We ran DFT-PBE on ordered Zr₀.₅Ti₀.₅CrN₂ (P4/mmm, no. 123) (2 + 2 superlattice) and found that its volume is 10.1 Å³/atom.
We ran SevenNet-l3i5 (machine-learned potential) on ordered CoCuAl₀.₅Ga₀.₅As (Pm, no. 6) (1 + 1 superlattice) (remark: doubtful: it relaxed to a cell whose proportions differ from the given one's by over 8%) and found that its volume is 13.9 Å³/atom.
When Pb2SeS (P4/mmm) (3 + 3 superlattice) is calculated with MACE-MPA-0 (machine-learned potential), the volume is 28.8 Å³/atom.
When Co₄Mn₂TiSb (P4/nmm, no. 129) (2 + 2 superlattice) is calculated with PET-OMat-S (machine-learned potential), the volume is 13.0 Å³/atom.
We ran DFT-PBE on ordered Hf₀.₅Zr₀.₅N (P6̄m2, no. 187) and found that its volume is 11.9 Å³/atom.
We ran SevenNet-0 (machine-learned potential) on LiAgGa₂O₄ (P3m1, no. 156) (1 + 1 superlattice) and found that its volume is 12.7 Å³/atom.
When ordered Zr₀.₅Ti₀.₅SiN₂O (P1, no. 1) (2 + 2 superlattice) is calculated with DFT-PBEsol, the volume is 14.4 Å³/atom.
When tetragonal perovskite PbTiO₃ is calculated with MACE-MPA-0 (machine-learned potential), the volume is 14.4 Å³/atom. Experimentally, PbTiO3 (P4mm) has a volume of 12.67 Å³/atom (158 K, diffraction).
When Zr2MoWN4 (P-6m2) (1 + 1 superlattice) is calculated with DFT-r2SCAN, the volume is 12.8 Å³/atom.
When AgCuPdSn (Pmn21) is calculated with rSCAN, the volume is 16.3 Å³/atom.
When Bi₂FeRuO₆ (R3, no. 146) (2 + 2 superlattice) is calculated with DFT-PBEsol (remark: doubtful), the volume is 12.1 Å³/atom.
We ran DFT-PBEsol on ZrSiN2O (Cc) and found that its volume is 15.3 Å³/atom.
We ran DFT-PBE on ordered Hf₀.₅Ti₀.₅TaN₂ (P2/m, no. 10) and found that its volume is 10.6 Å³/atom.
We ran PET-OMat-S (machine-learned potential) on CoCu (P4/nmm, no. 129) (2 + 2 superlattice) and found that its volume is 11.3 Å³/atom.
We ran PET-OMat-S (machine-learned potential) on ferroelectric LiNbO3 (R3c) and found that its volume is 11.1 Å³/atom. When it is measured, the volume is 10.62 Å³/atom (293 K, diffraction).
We ran DFT-PBEsol on Hf₄CN (I4̄m2, no. 119) and found that its volume is 15.8 Å³/atom.
When ordered Cd₀.₅Zn₀.₂₅Hg₀.₂₅S₀.₅Se₀.₅ (Pm, no. 6) (2 + 2 superlattice) is calculated with PET-OMat-S (machine-learned potential), the volume is 26.6 Å³/atom.
When Na6ZnAlSn (C2/m) (2 + 2 superlattice) is calculated with DFT-PBE, the volume is 28.6 Å³/atom.
When AlInPBr (Pm) (2 + 2 superlattice) is calculated with revPBE+D3(BJ), the volume is 24.3 Å³/atom.
We ran SevenNet-l3i5 (machine-learned potential) on CoIr (P-3m1) (3 + 3 superlattice) and found that its volume is 13.0 Å³/atom.
When ordered AlP₀.₅As₀.₅ (P4̄m2, no. 115) is calculated with GFN1-xTB (tight binding), the volume is 21.5 Å³/atom.
When AlBNAs (P3m1) is calculated with DFT-PBE, the volume is 12.6 Å³/atom.
When ordered Zr₀.₅Ti₀.₅ (P3̄m1, no. 164) (4 + 4 superlattice) is calculated with EAM (force field), the volume is 20.6 Å³/atom.
When MnFeCo (I4mm, no. 107) is calculated with PET-OMat-S (machine-learned potential), the volume is 11.5 Å³/atom.